First-principles data

Calculations on YbTe (Fm-3m) with PBE+D3 yield an aggregate shear modulus of 31.2 GPa, a tensile modulus (isotropic) of 75.5 GPa, a polycrystalline Poisson's ratio ν of 0.212, an elastic stiffness c11 of 124 GPa, an elastic stiffness c12 of 3.8 GPa and an elastic stiffness c13 of 3.8 GPa. With r2SCAN0, we obtain for wurtzite ZnS an aggregate shear modulus of 35.7 GPa, a tensile modulus (isotropic) of 93.2 GPa, a polycrystalline Poisson's ratio ν of 0.307, an elastic stiffness c11 of 131 GPa, an elastic stiffness c12 of 61.1 GPa and an elastic stiffness c13 of 47.3 GPa. In the lab, it shows a shear modulus of 33.3 GPa (single crystal), a Young's modulus of 87.3 GPa (single crystal), a Poisson's ratio of 0.31 (single crystal), a C11 of 124 GPa (single crystal, ultrasonic), a C12 of 66.3 GPa and a C13 of 46 GPa (single crystal, ultrasonic). Calculations on α-BeH2 (Ibam) with HSEsol yield an aggregate shear modulus of 28.0 GPa, a tensile modulus (isotropic) of 63.3 GPa, a polycrystalline Poisson's ratio ν of 0.130, an elastic stiffness c11 of 54.4 GPa, an elastic stiffness c12 of 2.6 GPa and an elastic stiffness c13 of 3.4 GPa. Calculations on CsSCN (Pnma, no. 62) with r2SCAN yield an aggregate shear modulus of 5.02 GPa, a tensile modulus (isotropic) of 13.4 GPa, a polycrystalline Poisson's ratio ν of 0.334, an elastic stiffness c11 of 19.1 GPa, an elastic stiffness c12 of 7.0 GPa and an elastic stiffness c13 of 14.3 GPa. Calculations on filled skutterudite Fe₄LaSb₁₂ with r2SCAN+D4 yield an aggregate shear modulus of 66.4 GPa, a tensile modulus (isotropic) of 155 GPa, a polycrystalline Poisson's ratio ν of 0.169, an elastic stiffness c11 of 196 GPa, an elastic stiffness c12 of 19.4 GPa and an elastic stiffness c13 of 19.4 GPa. In the lab, it shows a shear modulus of 57 GPa (skutterudite, 298 K, 99% dense), a Young's modulus of 141 GPa (ultrasound and nanoindentation) and a Poisson's ratio of 0.23 (skutterudite, 298 K, 99% dense). Calculations on orthorhombic GaLaO₃ (Pnma, no. 62) with revPBE yield an aggregate shear modulus of 71.7 GPa, a tensile modulus (isotropic) of 185 GPa, a polycrystalline Poisson's ratio ν of 0.287, an elastic stiffness c11 of 206 GPa, an elastic stiffness c12 of 96.5 GPa and an elastic stiffness c13 of 93.6 GPa. With PBE+D3, we obtain for monticellite (CaMgSiO4) (Pnma) an aggregate shear modulus of 56.0 GPa, a tensile modulus (isotropic) of 143 GPa, a polycrystalline Poisson's ratio ν of 0.275, an elastic stiffness c11 of 148 GPa, an elastic stiffness c12 of 76.8 GPa and an elastic stiffness c13 of 59.2 GPa. In the lab, CaMgSiO4 (Pnma) shows a shear modulus of 55.2 GPa (monticellite (olivine), single crystal, 298 K, isotropic average). With MS2, we obtain for orthorhombic perovskite AlScO₃ an aggregate shear modulus of 130 GPa, a tensile modulus (isotropic) of 327 GPa, a polycrystalline Poisson's ratio ν of 0.259, an elastic stiffness c11 of 452 GPa, an elastic stiffness c12 of 158 GPa and an elastic stiffness c13 of 140 GPa. Experiment gives it a shear modulus of 140 GPa (perovskite, isotropic aggregate value). Calculations on orthorhombic Ni₂Si with revPBE+D3 yield an aggregate shear modulus of 80.8 GPa, a tensile modulus (isotropic) of 216 GPa, a polycrystalline Poisson's ratio ν of 0.339, an elastic stiffness c11 of 296 GPa, an elastic stiffness c12 of 159 GPa and an elastic stiffness c13 of 153 GPa. As measured, it has a Young's modulus of 160.88 GPa. With SCAN, we obtain for L12 Rh₃Zr (Pm3̄m, no. 221) an aggregate shear modulus of 128 GPa, a tensile modulus (isotropic) of 326 GPa, a polycrystalline Poisson's ratio ν of 0.272, an elastic stiffness c11 of 362 GPa, an elastic stiffness c12 of 177 GPa and an elastic stiffness c13 of 177 GPa. With r2SCAN0, we obtain for perovskite KMgF3 (Pm-3m) an aggregate shear modulus of 53.9 GPa, a tensile modulus (isotropic) of 133 GPa, a polycrystalline Poisson's ratio ν of 0.230, an elastic stiffness c11 of 156 GPa, an elastic stiffness c12 of 44.5 GPa and an elastic stiffness c13 of 44.5 GPa. As measured, it has a shear modulus of 48.86 GPa (perovskite, single crystal, 298 K, Hill average of single-crystal constants, ultrasonic pulse), a Poisson's ratio of 0.233 (cubic perovskite, 293 K, Hill average of single-crystal elastic constants, ultrasonic pulse), a C11 of 138 GPa and a C12 of 43.6 GPa. Calculations on schreibersite (Fe₃P) with PBE+D3 yield an aggregate shear modulus of 87.4 GPa, a tensile modulus (isotropic) of 230 GPa, a polycrystalline Poisson's ratio ν of 0.316, an elastic stiffness c11 of 287 GPa, an elastic stiffness c12 of 180 GPa and an elastic stiffness c13 of 148 GPa. Calculations on kagome Bi₅Ti₃Cs with r2SCAN yield an aggregate shear modulus of 15.1 GPa, a tensile modulus (isotropic) of 37.8 GPa, a polycrystalline Poisson's ratio ν of 0.254, an elastic stiffness c11 of 83.4 GPa, an elastic stiffness c12 of 34.0 GPa and an elastic stiffness c13 of 11.0 GPa. With vdW-DF-cx, we obtain for NiCeC₂ (Amm2, no. 38) an aggregate shear modulus of 66.6 GPa, a tensile modulus (isotropic) of 176 GPa, a polycrystalline Poisson's ratio ν of 0.324, an elastic stiffness c11 of 201 GPa, an elastic stiffness c12 of 86.2 GPa and an elastic stiffness c13 of 123 GPa. With B3LYP, we obtain for C49 ZrSi₂ (remark: perhaps far from converged in the k-mesh) an aggregate shear modulus of 91.2 GPa, a tensile modulus (isotropic) of 218 GPa, a polycrystalline Poisson's ratio ν of 0.198, an elastic stiffness c11 of 228 GPa, an elastic stiffness c12 of 70.7 GPa and an elastic stiffness c13 of 73.1 GPa. In the lab, ZrSi2 (Cmcm) shows a Young's modulus of 262.82 GPa (293 K) and a Poisson's ratio of 0.22. With PBE+D3, we obtain for BaV₂O₆·H₂O (P2₁2₁2₁, no. 19) an aggregate shear modulus of 17.1 GPa, a tensile modulus (isotropic) of 44.1 GPa, a polycrystalline Poisson's ratio ν of 0.289, an elastic stiffness c11 of 60.3 GPa, an elastic stiffness c12 of 30.6 GPa and an elastic stiffness c13 of 25.0 GPa.